Simulation summary

Calculations on BaTbAgTe3 (space group Cmcm) with r2SCANh yield an atomic volume of 32.8 Å³/atom.
Calculations on RbAg5Se3 (space group P4/nbm) with r2SCANh yield an atomic volume of 23.0 Å³/atom. Measurements on it find a volume of 22.83 Å³/atom (diffraction).
With r2SCAN meta-GGA, we obtain for the (2-1-11) surface of Ti6O2N (space group P-31m) a surface energy γ of 1.91 J m-2.
Calculations on Ca3Ga3Si2 (space group Cmcm, no. 63) with r2SCAN meta-GGA yield a net magnetic moment μ of 0.00 μB/atom.
With DFT (PBEsol), we obtain for YRh2Ge2(1 0 5) surface (space group I4/mmm, no. 139) a surface energy γ of 1.48 J m-2.
With r2SCAN meta-GGA, we obtain for LaTa2O6 (space group C2/m, no. 12) a modulus of elasticity in shear of 65 GPa and a Young's modulus E of 169 GPa.
Calculations on Ba3Co10O17 (space group R-3m) with r2SCAN meta-GGA yield a site magnetic moment (max.) of 2.67 Bohr magnetons, a μ_0M of 0.00 T and a magnitude of the spin polarisation of the Fermi-level density of states of 1 %.
With r2SCAN meta-GGA, we obtain for LaPt4B(10-12) surface (space group P6/mmm, no. 191) a surface energy γ of 1.51 J m-2.